First-principles data

* Pb2Ga2S5 (lead gallium sulfide) [Pbca, no. 61]: r2SCAN+rVV10 energy of formation -0.8 eV/atom
* Cu5MgO8 (copper magnesium oxide) [I-4m2, no. 119]: r2SCAN+U energy of formation -0.9 eV/atom
* AgInTe2 [I-42d]: r2SCAN energy of formation -0.4 eV/atom; vs expt.: formation enthalpy = -0.3187 eV/atom
* AgCd2GaS4 [Pmn21]: r2SCAN energy of formation -0.7 eV/atom
* lanthanum orthoferrite (LaFeO3): r2SCAN+U energy of formation -2.8 eV/atom; vs expt.: formation enthalpy = -1351 kJ/mol (compiled experimental thermochemistry)
* YCu3Te3 (yttrium copper telluride) [R-3, no. 148]: r2SCAN energy of formation -0.6 eV/atom
* Ni5(SO3)4Br2 [P-1, no. 2]: r2SCAN+U energy of formation -1.2 eV/atom
* CsCuO2 [Cmcm]: r2SCAN+U energy of formation -1.1 eV/atom
* Rb2Te5 (rubidium telluride) [C2/m, no. 12]: HSEsol energy of formation -0.6 eV/atom
* intermetallic MnGaAl2 [P42/mnm, no. 136]: r2SCAN energy of formation -0.1 eV/atom
* perovskite MnVO3 [Pnma, no. 62]: r2SCAN+U energy of formation -2.3 eV/atom
* In2Sn3Sb2 (indium tin antimonide) [Pnnm, no. 58]: r2SCAN+rVV10 energy of formation 0.1 eV/atom
* KNaSe [Pnma]: r2SCAN+rVV10 energy of formation -1.3 eV/atom
* corundum-type Mg4Ta2O9: r2SCAN+rVV10 energy of formation -3.1 eV/atom
* AgAsSe [Pnma, no. 62]: r2SCAN+rVV10 energy of formation -0.1 eV/atom
* MgZn4Te5 (magnesium zinc telluride) [P3m1, no. 156]: HSE06 energy of formation -0.7 eV/atom
* sodium zinc antimonide (NaZnSb) [P4/nmm, no. 129]: r2SCAN energy of formation -0.4 eV/atom
* TiNbB4 (titanium niobium boride) [Immm, no. 71]: r2SCAN energy of formation -1.0 eV/atom
* AgZnGaPo3 [Cm]: r2SCAN+rVV10 energy of formation -0.1 eV/atom
* NaSbTeO6 [P-31c, no. 163]: r2SCAN energy of formation -1.5 eV/atom
* Ca2Sn3O8 (calcium tin oxide) [C2/m, no. 12]: r2SCAN+rVV10 energy of formation -2.4 eV/atom
* Y5Ge3 (yttrium germanide) [P63/mcm, no. 193]: r2SCAN energy of formation -0.9 eV/atom; vs expt.: formation enthalpy = -718.4 kJ/mol (298.15 K)
* beta-MoB [Cmcm]: optB86b-vdW energy of formation -0.5 eV/atom; vs expt.: MoB (phase not stated): formation enthalpy = -21 kcal/mol (298 K)
* Tb4GeTe3 [Cmmm, no. 65]: r2SCAN+rVV10 energy of formation -1.6 eV/atom